Calculated properties

CuLiSi in P-62m / PBEsol / B0 86 GPa
wurtzite CdTe in P63mc, -3% (0001) biaxial strain, out-of-plane dimension fixed / PBE / harmonic mean of the directional hole effective masses 0.173 m₀ / E_strain 19.15 meV per atom / average in-plane stress (tensile positive) -2.814 GPa [measured: unstrained CdTe (F-43m): hole mass = 0.72 m_e]
Ni6Si2Ge in P-6, on the lattice of Pd6Si2Ge / PBE / D(E) averaged from about 0.2 eV below to about 0.2 eV above EF 0.378 states/eV per atom
C8PbSi7 in P3m1 / r²SCAN / enthalpy of formation 0.0 eV/atom
AuMn in Pm-3m, lattice fixed to that of MnZn / PBE / D(E) averaged from about 0.2 eV below to about 0.2 eV above EF 0.737 states/eV per atom / ⟨vF⟩ 5.284 10⁵ m/s / spin polarization P close to the Fermi level -56.80 % / arithmetic mean of the Voigt and Reuss shear moduli 48.00 GPa / E_VRH 136.4 GPa / second-order elastic constant C11 291.7 GPa
HfZrCl8 in P2, at 8 GPa / HSE06 / computed band-gap energy 4.1 eV
GeHfO6Pb in P2 / PBE / CBM effective mass 1.39 m₀
CrMoO6 in P4212 / MACE-MPA-0 (machine-learned potential) (remark: without LO-TO splitting) / top zone-centre optical mode 1059 cm^-1
CrO9W2 in Cmmm / MACE-MPA-0 (machine-learned potential) / B0 135 GPa
InO4ScZn in R3m / LAK / CBM effective mass 0.29 m₀
O6PbRu2Sn in P4/mmm, under 2 GPa pressure / LDA / D(E) averaged from about 0.2 eV below to about 0.2 eV above EF 0.945 states/eV per atom
O8SiZr3 in Amm2 / SCAN / CBM effective mass 1.32 m₀
TiNb2CN2 in P-6m2 / PET-OMat-S (machine-learned potential) / average volume per atom 11 Å^3/atom
Ge8SSe7 in Cm, +2.4% biaxial strain in the (001) plane / HSE06@PBE / computed band-gap energy 1.5 eV
GeSc2Se2Te2 in I-4m2, -1.2% equibiaxial strain in (001) / TASK / harmonic mean of the directional hole effective masses 0.167 m₀
IrNb3 in Pm-3n / PET-MAD-S 1.6 (machine-learned potential) / average volume per atom 17 Å^3/atom [measured: volume = 16.92 Å³/atom (diffraction)]
Hf3NiSi4 in Pm, +1.5% equibiaxial strain in (010) / PBEsol / maximum first-shell Hf–neighbour separation r_max 2.960 Å / out-of-plane strain normal to (010) -1.387 %
S2Se2VW in P-6m2, lattice fixed to that of TaWS2Se2 / vdW-DF / net magnetization 0.1 μB/atom
Al5As2PSb2 in Cm / PBE / average volume per atom 25 Å^3/atom
N8PbSi5 in Pm / PBE / enthalpy of formation -0.5 eV/atom
ferroelectric NNaO2, -0.8% strain applied along the [001] axis / MACE-MPA-0+D3(BJ) (machine-learned potential) (remark: without LO-TO splitting) / top zone-centre optical mode 1329 cm^-1 [measured: unstrained NNaO2 (ferroelectric, Imm2): highest zone-centre phonon = 1320 cm⁻¹ (298 K, nu1 internal mode, A1; only TO frequencies listed)]
PW in P-6m2 / r²SCAN / D(E) averaged from about 0.2 eV below to about 0.2 eV above EF 0.351 states/eV per atom / ⟨vF⟩ 7.222 10⁵ m/s
FeMnPt2 in Pmmm / PET-OMat-S (machine-learned potential) (remark: not the ground state) / softest optical mode frequency at q = 0 (negative if unstable) 94.84 cm^-1
beta-Ge3N4 in P63/m / PBEsol / computed band-gap energy 2.0 eV